First-principles data

Ca2YS3 (P-3m1), +1.5% uniaxial strain along [0001] by r2SCAN+D3(BJ) → mean atomic volume 22 Å^3/atom
lutetium copper silicide (LuCuSi) (P63mc), biaxially strained by +1% in the (0001) plane by r2SCAN → mean atomic volume 17 Å^3/atom [experiment: unstrained LuCuSi (P63/mmc): volume = 17.33 Å³/atom (diffraction)]
Cd2SeS (P-4m2), superlattice with a 4 + 4 repeat by PBEsol → mean atomic volume 26 Å^3/atom
Ca2RhN2 (I4/mmm) by LDA → mean atomic volume 15 Å^3/atom
TiNb2Si2C5 (P3m1) by r2SCAN+D3(BJ)-ATM → formation energy from the elements -0.1 eV atom⁻¹
Na2TlNbO4 (I-42m), -3% biaxial strain in the (001) plane by MACE-MPA-0 (machine-learned potential) (remark: doubtful: it relaxed to a cell whose proportions differ from the given one's by over 8%) → mean atomic volume 18 Å^3/atom
intermetallic SrMgAl (P4/nmm) by HSE06 → DOS near EF (about ±0.2 eV) 0.627 states/eV per atom, VRH shear modulus G 14.69 GPa, Young's modulus (Voigt–Reuss–Hill average) 38.25 GPa, C11 53.57 GPa, C12 17.60 GPa, C13 28.99 GPa
LiSeO3F (C2/m) by r2SCAN+D3(BJ) → cell parameter a 8.935 angstrom, lattice parameter b 7.653 angstrom, density 3.152 g cm⁻³, mean nearest-neighbour distance 1.676 angstrom, conventional unit-cell parameter β 93.21 deg, mean interatomic distance between selenium and its 4 nearest neighbouring atoms 1.639 angstrom
intermetallic Al8In (I4/mmm) by r2SCAN → mean atomic volume 17 Å^3/atom
magnesium hafnium selenide (MgHfSe3) (R-3) by PBEsol → C13 44.36 GPa, C33 103.5 GPa, C44 28.47 GPa, Hill-averaged Poisson ratio 0.305, aggregate compressional wave velocity VP 4.066 km s⁻¹, transverse wave speed cT in a polycrystalline solid 2.153 km s⁻¹
InGa3AsSb3 (P3m1) by PET-MAD-S 1.6 (machine-learned potential) → wavenumber of the lowest-lying optical phonon at the Brillouin zone centre (negative if imaginary) 32.19 cm^-1
intermetallic YPtAuAg (I-4m2), uniaxial strain ∥ [001]: +0.5% by r2SCAN (remark: without LO-TO splitting) → highest optical phonon frequency at Γ 186 cm^-1
strontium cadmium antimonide (Sr2CdSb2) (Cmc21), uniaxial strain ∥ [001]: -0.5% by PET-MAD-S 1.6 (machine-learned potential) → wavenumber of the lowest-lying optical phonon at the Brillouin zone centre (negative if imaginary) 50.16 cm^-1
RbCsI2Se6 (Pm) by r2SCAN (remark: doubtful: the gap is so narrow that the bands may be inverted) → conduction-band effective mass 0.33 m₀
intermetallic VRe2 (I4/mmm) by PBEsol → mean atomic volume 14 Å^3/atom
rhodium copper germanide (Rh2CuGe) (P4/mmm) by PBEsol → DOS near EF (about ±0.2 eV) 0.670 states/eV per atom, average vF 2.760 10⁵ m/s, VRH shear modulus G 71.43 GPa, Young's modulus (Voigt–Reuss–Hill average) 193.9 GPa, C11 364.6 GPa, C12 121.9 GPa
barium hafnium oxide (Ba3Hf2O7) (I4/mmm), biaxially strained by -1.5% in the (100) plane by r2SCAN → c-axis length 21.49 angstrom, density 7.871 g cm⁻³, mean nearest-neighbour distance 2.228 angstrom, shortest Ba–neighbor distance in the first coordination shell 2.586 angstrom, maximum first-shell bond length around barium 2.945 angstrom, strain perpendicular to the (100) plane 0.816 %
intermetallic CaInAl (P-62m) by rSCAN (remark: doubtful) → DOS near EF (about ±0.2 eV) 0.363 states/eV per atom
lead scandium tin oxide (PbSc2SnO6) (R3) by MACE-MPA-0 (machine-learned potential) (remark: without LO-TO splitting) → highest optical phonon frequency at Γ 615 cm^-1
intermetallic Y2PtCu (Fm-3m), in the Y2PtAg lattice by LDA → DOS near EF (about ±0.2 eV) 0.650 states/eV per atom, average vF 5.300 10⁵ m/s
barium strontium silicide (Ba7SrSi16) (Pm) by LDA (remark: doubtful: it includes the strain energy of another functional's geometry) → formation energy from the elements -0.4 eV atom⁻¹
intermetallic Cr2Co (Fd-3m) by AM05 → mean atomic volume 11 Å^3/atom
intermetallic RuIr3 (Pm-3m) by r2SCAN → mean atomic volume 14 Å^3/atom
Ra2LaSbO6 (R-3), under uniaxial strain of +1.5% in the [11-20] direction, other dimensions fixed by DD-r2SCANH → computed E_gap 6.6 eV
Y2Zr2O7 (C2/m) by PBEsol → formation energy from the elements -3.5 eV atom⁻¹ [experiment: Y2Zr2O7 (Fm-3m): formation enthalpy = -985.18 kcal/mol (298 K)]
hafnium molybdenum antimonide (Hf2MoSb) (P4/mmm) by r2SCAN → density 12.04 g cm⁻³, mean nearest-neighbour distance 2.953 angstrom, cell parameter a 3.596 angstrom, c-axis length 6.128 angstrom, avg. NN distance at the Mo site (10 neighbors) 2.962 angstrom
Mg3CdTe4 (P-43m) by optB88-vdW (remark: without LO-TO splitting) → highest optical phonon frequency at Γ 282 cm^-1
Na2PbGeSe4 (Cm) by HSE06 → mean atomic volume 26 Å^3/atom
aluminum gallium telluride (AlGaTe3) (Cc), biaxially strained by -1% in the (100) plane by PET-OMat-S (machine-learned potential) → mean atomic volume 33 Å^3/atom
intermetallic Ba2ZnIn3 (Cm) by PBEsol+D3(BJ) (remark: doubtful: it includes the strain energy of another functional's geometry) → formation energy from the elements -0.4 eV atom⁻¹
calcium scandium selenide (CaScSe2) (P4/mmm) by PBEsol → DOS near EF (about ±0.2 eV) 0.399 states/eV per atom, average vF 5.804 10⁵ m/s, VRH shear modulus G 44.44 GPa, Young's modulus (Voigt–Reuss–Hill average) 109.7 GPa, C11 123.0 GPa, C12 66.74 GPa
intermetallic Lu2Sn (P63/mmc) by r2SCAN → DOS near EF (about ±0.2 eV) 1.155 states/eV per atom, direction-averaged Drude plasma frequency 4.071 eV, intraband plasma energy for polarisation parallel to the basal plane 3.364 eV, Drude plasma energy ħω_p along the c axis 5.205 eV, orientation-averaged ρλ product 11.43 10⁻¹⁶ Ω m², ρ0λ within the basal plane 16.92 10⁻¹⁶ Ω m²